Simulation summary

| compound | symmetry | case | experiment | functional | remark | result |
|---|---|---|---|---|---|---|
| Cu1 Sc1 Se2 | Pmm2, #25 | pressurized to 0.5 GPa | - | LDA | - | frequency of the lowest Γ-point optical mode (negative values denote imaginary frequencies) 118.9 cm⁻¹ |
| Ga1 In1 Li2 Te4 | I-4, #82 | - | - | SCAN+rVV10 | - | hole effective mass mh* harmonically averaged over directions 0.383 m_0 |
| Cd2 O1 Te1 | I-42d, #122 | under biaxial strain of +3% in the (001) plane, other dimensions fixed | - | HSE06 | doubtful | calculated lowest direct bandgap 0.456 eV |
| B1 Nb1 O4 | I-4, #82 | - | - | HSEsol | - | elastic tensor component C33 179.9 GPa; elastic tensor component C44 49.67 GPa; Voigt-Reuss-Hill Poisson ratio ν_VRH 0.378; longitudinal wave velocity of the polycrystalline aggregate 8.684 km/s; shear sound speed (polycrystalline) 3.847 km/s; ΘD (elastic) 494.5 K |
| chalcopyrite silver aluminum sulfide | I-42d, #122 | - | volume = 20.80 Å³/atom (diffraction) | r2SCAN | - | volume 21.2 Å³ per atom |
| Cs1 H1 Se1 | R3m, #160 | - | - | PBEsol | - | bulk modulus B 10 GPa |
| tetragonal calcium tungstate | - | pressurized to 3 GPa | CaWO4 (I41/a) at ambient pressure: volume = 13.02 Å³/atom (298 K, diffraction) | PET-OMat-S (machine-learned potential) | - | volume 13.1 Å³ per atom |
| Ag1 Pt1 Sb1 | F-43m, #216 | - | - | HSE06 | - | volume 20.9 Å³ per atom |
| Al2 Na2 S3 Te1 | C2, #5 | - | - | PBEsol | - | bulk modulus B 32 GPa |
| B2 Ba1 Pt3 | P6/mmm, #191 | - | - | PET-MAD-S 1.6 (machine-learned potential) | - | ΔEf -0.45 eV/atom |
| Hg1 Pb3 S2 Se2 | Pmm2, #25 | - | - | HISS | - | volume 26.7 Å³ per atom |
| Cd1 Cs1 Cu1 S2 | Cmme, #67 | - | - | PBEsol | without LO-TO splitting | ω_max(Γ) 401 cm⁻¹ |
| RuCu3Al4 | P4/mmm | - | - | PBEsol | - | volume 13.0 Å³ per atom |
| Si3 Sn1 | P3m1, #156 | pressurized to 4 GPa | - | GFN1-xTB (tight binding) | - | volume 23.0 Å³ per atom |
| copper(I) dicyanamide (CuC2N3) | Cmcm, #63 | - | - | r2SCAN+D3(BJ) | - | calculated lowest direct bandgap 2.464 eV |
| BaMg | Pm-3m | - | - | SCAN | - | volume 41.1 Å³ per atom |
| Bi1 F6 Y1 | Fm-3m, #225 | - | - | r2SCAN+D3(BJ)-ATM | - | hole effective mass mh* harmonically averaged over directions 0.804 m_0 |
| In3BN3P | P3m1 | +2% biaxial strain in the (11-20) plane | - | r2SCAN | doubtful: the smearing may have much effect on the result; without LO-TO splitting | ω_max(Γ) 868 cm⁻¹ |
| RbZnGaBr6 | P312 | - | - | RS-DDH | - | calculated lowest direct bandgap 4.893 eV |
| Ni1 O16 V4 Zn5 | C2/m, #12 | - | - | MACE-MPA-0 (machine-learned potential) | - | bulk modulus B 113 GPa |
| In4Sb3As | P3m1 | - | - | r2SCAN | without LO-TO splitting | ω_max(Γ) 206 cm⁻¹ |
| C1 Si6 Sn1 | Pm, #6 | biaxial ε∥ = -2.25%, (100) plane | - | PBEsol | - | volume 17.7 Å³ per atom |
| Cr1 Ti2 | Cmcm, #63 | - | - | LDA | - | average DOS within approximately ±0.2 eV of the Fermi level 1.424 states/eV per atom |
| Cs1 Hg2 In1 Se4 | I222, #23 | - | - | PBEsol | - | volume 32.9 Å³ per atom |